formula & symmetry & system & method & remark & result & experiment \\
\hline
magnesium nickel titanium oxide (MgNiTi$_2$O$_6$) & R3 & pressure: 7.5 GPa & DFT-PBEsol & - & largest single-site spin moment (m$_{max}$) 1.469 μ_B & - \\
Eu2MnGe2O7 & P-421m & - & PBE+U & - & largest single-site spin moment (m$_{max}$) 6.740 μ_B & - \\
MnPS$_3$ & - & 2D slab, in-plane ε$_{xx}$ = ε$_{yy}$ = -1.5% & DFT-PBE & - & largest single-site spin moment (m$_{max}$) 4.196 μ_B; elastic strain energy 4.369 meV/atom; average in-plane stress (tensile positive) -1.293 N/m & - \\
Pb2TiMoO6 & Fm-3m & - & optB88-vdW & doubtful & largest single-site spin moment (m$_{max}$) 0.316 μ_B & - \\
calcium lutetium nickel oxide (Ca$_3$LuNiO$_6$) & R-3c & - & PBE+U & - & largest single-site spin moment (m$_{max}$) 1.440 μ_B & - \\
rutile FeF$_2$ & - & +2% (001) biaxial strain, out-of-plane dimension fixed & DFT-PBEsol & - & largest single-site spin moment (m$_{max}$) 3.449 μ_B & unstrained FeF2 (rutile, P42/mnm): ordered moment 3.93 μB (single crystal, for Fe, high-energy nonresonant magnetic x-ray diffraction) \\
VP$_2$O$_7$ & P2$_1$ & +2.4% (100) biaxial strain & DFT-HSE06 & - & largest single-site spin moment (m$_{max}$) 0.815 μ_B & - \\
lithium manganese nickel oxide (Li$_3$MnNi$_2$O$_6$) & C2/m & - & DFT-r2SCAN & - & largest single-site spin moment (m$_{max}$) 2.920 μ_B & - \\
Mn4Al11 & P-1 & +1.2% biaxial strain in the (100) plane & DFT (LDA) & - & largest single-site spin moment (m$_{max}$) 1.025 μ_B & - \\
CuCoMnF6 & P-31c & - & PBE+U & - & largest single-site spin moment (m$_{max}$) 4.610 μ_B & - \\
CrSBr & - & 2D slab & DFT-HSE06 & - & largest single-site spin moment (m$_{max}$) 3.054 μ_B & - \\
tungsten rhenium selenide (WReSe$_4$) & P-6m2 & - & PBE+D3(BJ) & doubtful & largest single-site spin moment (m$_{max}$) 0.339 μ_B & - \\
sodium manganese oxide (NaMnO$_2$) & P-1 & - & DFT-PBE & - & largest single-site spin moment (m$_{max}$) 3.508 μ_B & ordered moment 2.92 μB (for Mn, neutron powder diffraction) \\
InSbNi$_2$O$_6$ & R3 & - & DFT-r2SCAN & - & largest single-site spin moment (m$_{max}$) 1.600 μ_B & ordered moment 1.89 μB (trigonal corundum-related Ni3TeO6 type, for Ni, 1.7 K, neutron powder diffraction) \\
layered MnLi$_2$O$_3$ & - & uniaxial strain ∥ [100]: -1.5% & RPBE & not the ground state & largest single-site spin moment (m$_{max}$) 2.649 μ_B & unstrained MnLi2O3 (C2/m): ordered moment 2.345 μB (for Mn, 6 K, neutron powder diffraction) \\
Mn3SnO & P-4m2 & - & DFT-HSE06 & - & largest single-site spin moment (m$_{max}$) 4.297 μ_B & - \\